DFT results

| formula | symmetry | case | theory | remark | result | observed |
|---|---|---|---|---|---|---|
| NiAs-type RhBi | - | - | PBEsol | - | bulk modulus B0 132 GPa | - |
| Bi2S2Te | C2/m, monoclinic | -0.75% uniaxial strain along [100] | rev-vdW-DF2 | - | strain-induced change in total energy 0.274 meV/atom; uniaxial stress σ (positive in tension) -0.406 GPa | - |
| Lu2ScInO (lutetium scandium indium oxide) | P4/mmm, tetragonal | - | OFR2 | - | cell volume per atom 18.7 A^3/atom | - |
| Cu4O3 (copper oxide) | I41/amd, tetragonal | - | r²SCAN+D3(BJ)-ATM | - | theoretical E_gap 0.00 eV | Cu4O3 (I41/amd): band gap = 1.34 eV (film, UV-visible transmission) |
| NaCl-type barium oxide | - | -2.4% biaxial strain in the (001) plane | optB88-vdW | - | strain-induced change in total energy 13.57 meV/atom; direction-averaged in-plane stress σip (positive for tension) -4.356 GPa | - |
| LiYS2 (lithium yttrium sulfide) | I-42d, tetragonal | - | PBEsol | - | bulk modulus B0 33 GPa | - |
| CaC2-type barium peroxide | - | +1.5% uniaxial strain along [110] | HSE06 | doubtful: two programs disagree under PBEsol | lattice parameter c 6.838 Å | unstrained BaO2 (C11, I4/mmm): a = 3.806, c = 6.841 Å |
| CaAg2Ga4 intermetallic | I4/mmm, tetragonal | - | BEEF-vdW | - | E_form -0.15 eV atom⁻¹ | - |
| Ga2AlN2P | Imm2, orthorhombic | - | B1WC | - | theoretical E_gap 1.10 eV | - |
| ordered Mo0.5W1.5Ta | P2/m, monoclinic | - | PBEsol | - | density of states within about 0.2 eV of the Fermi energy 0.466 states/eV per atom; polycrystalline shear modulus in the Voigt-Reuss-Hill approximation 117.6 GPa; VRH-averaged elastic modulus E 309.2 GPa; Drude plasma energy ħω_p averaged over directions 7.011 eV; directionally averaged resistivity–mean free path product 8.780 10⁻¹⁶ Ω m²; Hill-averaged Poisson ratio 0.315 | - |
| In4AlP4Sb | Imm2, orthorhombic | +0.75% uniaxial strain along [010] | HSE06 | - | lowest Γ-point phonon frequency excluding acoustic modes (imaginary reported as negative) 41.90 cm^-1 | - |
| CaAuF5 (calcium gold fluoride) | P-1, triclinic | - | PBEsol | - | cell parameter a 4.279 Å; unit-cell edge length b 5.231 Å; lattice parameter c 5.907 Å; volumetric mass density 4.503 g/cm³; mean nearest-neighbour distance 1.986 Å | - |
| Ta3W | P4/mmm | - | PET-OMAD-S (machine-learned potential) | without LO-TO splitting | top zone-centre optical mode 190 cm^-1 | - |
| ordered Sn0.5Ge0.5Se2 | P-42c, tetragonal | - | PBEsol | - | cell parameter a 5.837 Å; lattice parameter c 9.933 Å; volumetric mass density 4.977 g/cm³; mean nearest-neighbour distance 2.405 Å | - |
| Hf3Sc2Zn | P4/mmm | - | PBEsol | - | cell volume per atom 20.5 A^3/atom | - |
| ZrHf2SSe5 | P3m1 | - | DSH | - | theoretical E_gap 1.20 eV | - |